Calculated properties

1. rock-salt SnS (Fm-3m): r²SCAN+rVV10 atomic volume 24.2 Å3/atom; vs experimental value: volume 24.39 Å³/atom (diffraction)
2. CaSnCl4 (C2/m, monoclinic), +3.6% isotropic strain within the (100) plane: WC theoretical direct band gap 2.896 eV
3. MgCd4Zn3Se8 (P3m1, trigonal): DFT-r2SCAN ΔH_f -0.85 eV/atom
4. Fe12NiPd3 (Pm-3m, cubic): revTPSS total magnetic moment per atom 2.24 μB per atom
5. Y5O7 (C2/m, monoclinic), uniaxial strain ε = +3% along [010]: DFT-PBEsol theoretical VBM–CBM gap 0.00 eV
6. rhombohedral KNbO3 (R3m), -1.5% biaxial strain in the (11-20) plane: SCAN+rVV10 atomic volume 12.6 Å3/atom; vs experimental value: unstrained KNbO3 (P4mm): volume 12.98 Å³/atom (diffraction)
7. hexagonal Co2Ge (P63/mmc): RPA@PBEsol (remark: doubtful: it includes the strain energy of another functional's geometry) ΔH_f 0.00 eV/atom
8. AlB3NP3 (Pm, monoclinic): DFT-r2SCAN average DOS within approximately ±0.2 eV of the Fermi level 0.063 states/eV per atom
9. monoclinic Cu2SiS3 (Cc, monoclinic), biaxially strained by +3% in the (001) plane, cell otherwise fixed: HSE12 theoretical direct band gap 2.774 eV, harmonic average of the effective mass of holes over crystal directions 0.920 m_e; vs experimental value: unstrained Cu2SiS3 (Cc): band gap 2.56 eV (powder)
10. NbW3Se7Te (P3m1, trigonal), +3% strain along [1-100], no Poisson relaxation: HSE06+D3(BJ) theoretical VBM–CBM gap 0.00 eV
11. Hf2TeSH2Br2 (Pm, monoclinic): r²SCAN+D3(BJ) strong-absorption edge at α = 10 × 10⁴ cm⁻¹ 2.281 eV, reflectivity R(λ = 589 nm) 29.55 %, index of refraction at 589 nm 3.379, absorption index k at 589 nm 0.097, index of refraction at 193 nm 2.190, absorption index k at 193 nm 1.614
12. KNaMnCl6 (C2, monoclinic), moments aligned in the same direction: DFT-HSE06 largest local spin magnetic moment μ_spin 3.074 Bohr magnetons
13. Cu2CdSiSe4 (I-42m, tetragonal): DFT-PBEsol conduction-band effective mass 0.05 m_e
14. PbCdSe2 (C2/m): OFR2 (remark: doubtful: it includes the strain energy of another functional's geometry) ΔH_f -0.59 eV/atom
15. SrLaCu2Ge12 (I4/mmm, tetragonal), +1% isotropic strain within the (100) plane: DFT-r2SCAN average DOS within approximately ±0.4 eV of the Fermi level 0.391 states/eV per atom, energy relative to the unstrained structure 0.881 meV per atom, direction-averaged in-plane stress σ_ip (positive for tension) 0.558 GPa
16. ordered Sn1.5Si1.5Pb (P3m1, trigonal): PET-OMAD-S (machine-learned potential) ΔH_f 0.27 eV/atom
17. AuAl (P21/m, monoclinic): r²SCAN+SOC theoretical VBM–CBM gap 0.00 eV; vs experimental value: band gap 0 eV (monoclinic B31, metallic, no gap)
18. LaTiP2 (R-3m, rhombohedral): DFT-r2SCAN ΔH_f -1.43 eV/atom
19. Au2CuSb4 (R-3m, rhombohedral): HISS theoretical VBM–CBM gap 0.00 eV
20. orthorhombic AgCNS (Pnnm, orthorhombic), biaxially strained by +3% in the (001) plane, cell otherwise fixed: DFT-PBEsol harmonic average of the effective mass of holes over crystal directions 0.782 m_e, energy relative to the unstrained structure 2.182 meV per atom, direction-averaged in-plane stress σ_ip (positive for tension) 0.622 GPa
21. stannite Cu2HgSnS4, under 8 GPa: DFT-HSE06 theoretical VBM–CBM gap 0.92 eV; vs experimental value: Cu2HgSnS4 (I-42m) at ambient pressure: band gap 0.83 eV (powder, UV/Vis/NIR diffuse reflectance)
22. CaAlSbS (R3m, rhombohedral): DFT (LDA) (remark: doubtful) conduction-band effective mass 0.75 m_e
23. MgHgBeS3 (P3m1, trigonal): DFT-PBEsol atomic volume 20.6 Å3/atom
24. Hf5Ir (C2/m, monoclinic): PET-MAD-S 1.6 (machine-learned potential) min. optical phonon freq. at Γ (imag. as negative) 55.88 cm^-1
25. Ru7Pt (Fmm2, orthorhombic), uniaxial strain ε = +2% along [010]: LAK average DOS within approximately ±0.2 eV of the Fermi level 0.877 states/eV per atom
26. CoSn4 (P4/nbm, tetragonal): MS-PBEl theoretical VBM–CBM gap 0.00 eV
27. In2ZnTe2 (P21/m, monoclinic): PET-OMAD-S (machine-learned potential) K_0 40 GPa
28. AgH4C2N3Se2 (P21/c, monoclinic), lattice fixed to that of AgH4C2N3S2: rVV10 harmonic average of the effective mass of holes over crystal directions 1.057 m_e
29. Mn2GeSe4 (I-42m, tetragonal), uniaxial strain ε = -2.4% along [001]: DFT-PBEsol theoretical direct band gap 1.212 eV
30. Na2IrF6 (P-31m), at 5 GPa: PET-OMat-S (machine-learned potential) atomic volume 12.7 Å3/atom
31. BaZrN2 (R-3m, rhombohedral): DFT-PBEsol average v_F 2.987 10⁵ m/s
32. TlH2N (P21/m), +1.5% biaxial strain in the (001) plane, other dimensions held: DFT-HSE06 (remark: doubtful: a control may not isolate what it is meant to, or may not be quite as described) theoretical direct band gap 1.919 eV